DFT results

rhombohedral AlN$_{4}$ScY$_{2}$ [#160]
functional: DFT-PBE
c$_{33}$: 379.3 GPa
c$_{44}$: 110.3 GPa
Poisson's ratio ν$_{H}$ in the Hill approximation: 0.263
polycrystalline longitudinal sound velocity: 7.814 km/s
transverse sound velocity v$_{t}$ of the polycrystalline aggregate: 4.433 km/s
elastic Debye temperature θ$_{D}$: 634.8 K

rhombohedral Ag$_{2}$O$_{6}$SiTe [#146]
functional: DFT-r2SCAN
remark: doubtful
theoretical widest DOS gap near the Fermi level E$_{F}$: 0.995 eV

rhombohedral ordered HgS$_{0.5}$Te$_{0.5}$ [#160]
functional: DFT-r2SCAN
atomic volume: 30.8 A^3/atom

BN, sheet, under +1.6% of biaxial strain in its plane
functional: DFT-PBEsol
EA: 1.43 eV

orthorhombic CdHg$_{2}$Te$_{4}$Zn [#25]
functional: DFT-PBE
unit-cell parameter a: 4.607 angstrom
b: 9.243 angstrom
cell parameter along the c axis: 6.530 angstrom

Zr6FeS2 [P-62m]
functional: LAK
DOS near E$_{F}$ (about ±0.4 eV): 0.737 states/eV per atom

ScZnInO4 [R3m], (11-20) surface, 6.8 Å film
functional: DFT-r2SCAN
EA: 3.32 eV

monoclinic CoFe$_{4}$ [#12], (100) slab, 3.5 Å thick layer
functional: DFT-PBEsol
remark: doubtful
theoretical energy band gap: 0.00 eV

NbPdSi [Pnma]
functional: PET-OMAD-S (machine-learned potential)
atomic volume: 14.8 A^3/atom

chalcopyrite As$_{2}$MgSi, (110) slab, 8.4 Å thick layer
functional: DFT-PBE
surface energy: 0.61 J/m^2

zinc-blende SeZn [#216], (110) slab, 6.1 Å thick layer
functional: DFT-PBE
EA: 3.79 eV
experiment: electron affinity 4.12 eV ((110) face, photoemission ionisation energy minus band gap)

hexagonal CTi$_{2}$Zr [#194], (11$\bar{2}$0) slab, 4.5 Å thick layer
functional: PET-OMAD-S (machine-learned potential)
surface energy: 2.32 J/m^2

orthorhombic CSi$_{3}$ [#42], neutral point defect V$_\text{Si}$ (next to 1 C), 32-atom supercell
functional: DFT-PBE
remark: doubtful: the result may have an error that comes from the set-up or the analysis
mean radial displacement of the defect's first coordination shell (positive outward): 0.413 angstrom

In4Se3S [Cm], sheet, 1 layer
functional: PBE+D3(BJ)
remark: doubtful
EA: 4.36 eV

CaC2-type BaO$_{2}$, (110) slab, 13.3 Å thick layer
functional: HSE06@PBE
valence band maximum below the vacuum level: 4.46 eV

TaInS2 [P3m1], O substituting for S, 1 in 18
functional: DFT-PBEsol
energy of substitution: -1.57 eV